Compound  Space group  System  Functional  VBM depth below vacuum [eV]  experiment
KFeAgF6  C2, no. 5  (100) facet, 11.8 Å film  r2SCAN  7.70  -
BaSbAsO6  P312, no. 149  (11-20) facet, 5.1 Å film  BEEF-vdW  7.36  -
MgY2CoO6  R-3, no. 148  (11-20) facet, 8.1 Å film  r2SCAN+rVV10  6.13  -
CaTlSbCl6  P312, no. 149  (11-20) facet, 3.5 Å film  r2SCAN  6.87  -
CsRbPdSe2  Imm2  (100) surface, 15.3 Å film  r2SCAN  2.51  -
RaCd2P2  P-3m1  (11-20) surface, 11.0 Å film  r2SCAN+SOC  3.88  -
MgHgSe2  I-42d, no. 122  (110) facet, 10.6 Å film  LDA  5.96  -
α-tin selenide  Pnma, no. 62  2D sheet, 1 layer  HSE06  4.73  SnSe (orthorhombic (GeS-type, Pnma)): ionisation energy = 4.92 eV ((100) face, XPS secondary cut-off)
CaAuP  P6_3/mmc, no. 194  (11-20) facet, 8.5 Å film  PBEsol  4.06  -
pyrite-type SiN2  -  (110) facet, 9.4 Å film  BEEF-vdW  5.90  -
GaS  C2/m  sheet, 2 layers  r2SCAN+D3(BJ)  6.06  GaS (P63/mmc): ionisation energy = 6.5 eV (ultraviolet photoemission in ultrahigh vacuum)
MoSSe  Pmmn, no. 59  2D sheet, 2 layers  r2SCAN+D3(BJ)-ATM  5.48  -
Na2TlPO4  I-42m, no. 121  (100) facet, 11.2 Å film  r2SCAN  6.00  -
In4AlP2As3  Cm, no. 8  (010) facet, 6.3 Å film  HSE06  5.57  -
LaAgO  P4/nmm, no. 129  (100) facet, 8.0 Å film  HSE06  2.49  -
La2PbI2  R-3m, no. 166  2D sheet, 1 layer  rVV10  4.45  -